DFT results

| Formula | Symmetry | Case | Functional | Remark | Result | measured |
|---|---|---|---|---|---|---|
| NbTi3O8 | Cm | - | DFT (PBE) | doubtful: it includes the strain energy of another functional's geometry | formation energy per atom -2.89 eV atom⁻¹ | - |
| MgSnPbBr6 | P312 | at 4 GPa | DFT-LDA | - | V/N 27.8 Å^3/atom | - |
| tausonite (STO) | - | -2% strain applied along the [001] axis | DFT-LDA | - | min. optical phonon freq. at Γ (imag. as negative) -99.20 cm^-1; mean clamped-ion dielectric constant 6.303 | unstrained SrTiO3 (Pm-3m): electronic permittivity 6.1 (from refractive index squared) |
| manganese silicon nitride | Pna2_1 | spin polarisation off | HSE06 hybrid DFT | - | calculated bandgap 0.00 eV | MnSiN2 (Pna21): band gap 3.5 eV (powder, diffuse reflectance) |
| ScAs | F-43m | - | WC | - | calculated bandgap 1.48 eV | ScAs (Fm-3m): band gap 0 eV (metallic, no gap) |
| AlGaPAs | Pmm2 | - | MACE-MPA-0 (machine-learned potential) | - | V/N 22.1 Å^3/atom | - |
| KCrSe2 | R-3m | - | DFT (PBEsol) | - | net spin moment 0.75 μ_B/atom | saturation moment per atom 0.6825 μB (in a saturating field, 2 K, vibrating-sample magnetometry) |
| palladium(II) fluoride | P4_2/mnm | in the CoF2 lattice | MACE-MPA-0 (machine-learned potential) | - | min. optical phonon freq. at Γ (imag. as negative) -116.6 cm^-1 | - |